First-principles data

1. Ti3VSi4 [Pmmm], +3% biaxial strain parallel to (010), zero out-of-plane strain: optB86b-vdW (remark: doubtful: the average over energy may be far from the value at the Fermi level itself, and can even change the other way) density of states N(E) averaged over approximately E_F ± 0.2 eV 0.721 states/eV per atom
2. WC-type molybdenum phosphide, +2.4% biaxial strain parallel to (0001), zero out-of-plane strain: GGA-PBE density of states N(E) averaged over approximately E_F ± 0.2 eV 0.461 states/eV per atom, mean carrier speed at the Fermi energy 5.444 10⁵ m/s, E_strained − E_unstrained 22.85 meV per atom, mean in-plane stress (negative in compression) 9.790 GPa
3. ZrTiSi2 [Pmn2_1], +2% biaxial strain parallel to (010), zero out-of-plane strain: GGA-PBE density of states N(E) averaged over approximately E_F ± 0.2 eV 0.319 states/eV per atom, E_strained − E_unstrained 13.47 meV per atom, mean in-plane stress (negative in compression) 6.308 GPa
4. CrNbS2Se2 [P2/m], [010] axis strained uniaxially by +1.2%: vdW-DF2 density of states N(E) averaged over approximately E_F ± 0.2 eV 0.376 states/eV per atom, spin polarisation near the Fermi level 19.71 %, maximum local spin moment 2.685 μB
5. MnSbO3 [R3m], -2% equibiaxial strain in (0001): revTPSS (remark: doubtful) density of states N(E) averaged over approximately E_F ± 0.2 eV 0.132 states/eV per atom, spin polarisation near the Fermi level 99.99 %
6. RhCuAl4 [I422], [001] axis strained uniaxially by -2%: BLYP (remark: doubtful: the k-mesh, or the interpolation on it, may be too coarse) density of states N(E) averaged over approximately E_F ± 0.2 eV 0.365 states/eV per atom
7. Pd3TeSe5 [P3m1], in the unit cell of Pt3TeSe5: LDA (VWN) density of states N(E) averaged over approximately E_F ± 0.2 eV 0.432 states/eV per atom
8. SrVS3 [P6_3/mmc], in the unit cell of BaVS3: r²SCAN+rVV10 density of states N(E) averaged over approximately E_F ± 0.2 eV 0.505 states/eV per atom, spin polarisation near the Fermi level 93.14 %, maximum local spin moment 1.165 μB
9. Pb2GeSi5 [Cm]: LAK (remark: doubtful) density of states N(E) averaged over approximately E_F ± 0.2 eV 0.038 states/eV per atom
10. CeMg2Si2-type BaPd2As2: GGA-PBEsol density of states N(E) averaged over approximately E_F ± 0.2 eV 0.481 states/eV per atom
11. Mo3Fe3Ge2 [Pmmm], [100] axis strained uniaxially by -4.5%: rSCAN density of states N(E) averaged over approximately E_F ± 0.2 eV 0.650 states/eV per atom, spin polarisation near the Fermi level 3.49 %, maximum local spin moment 2.769 μB
12. Mg2CuO3 [Immm]: BLYP density of states N(E) averaged over approximately E_F ± 0.2 eV 0.584 states/eV per atom, maximum local spin moment 0.000 μB
13. Zr6NiZn [Pm-3], -0.8% uniaxial strain along [111]: GGA-PBEsol density of states N(E) averaged over approximately E_F ± 0.2 eV 1.281 states/eV per atom, E_strained − E_unstrained 0.047 meV per atom, σ_uniaxial (tensile > 0) -0.119 GPa
14. MnFeNi [P3m1], +1.8% shear deformation between [0001] and [1-100]: WC density of states N(E) averaged over approximately E_F ± 0.2 eV 1.281 states/eV per atom, mean carrier speed at the Fermi energy 2.788 10⁵ m/s
15. half-Heusler MnPtSn [F-43m], +2% biaxial strain in the (111) plane: LAK density of states N(E) averaged over approximately E_F ± 0.2 eV 0.471 states/eV per atom, mean carrier speed at the Fermi energy 7.197 10⁵ m/s, spin polarisation near the Fermi level -13.49 %, maximum local spin moment 4.036 μB [experiment: unstrained MnPtSn (cubic half-Heusler, F-43m): ordered moment 3.52 μB (for Mn, 2 K, powder neutron diffraction)]
16. rock-salt CrN [Fm-3m], -3% uniaxial strain along [111]: AM05 (remark: not the ground state; doubtful: the average over energy may be far from the value at the Fermi level itself, and can even change the other way) density of states N(E) averaged over approximately E_F ± 0.2 eV 1.243 states/eV per atom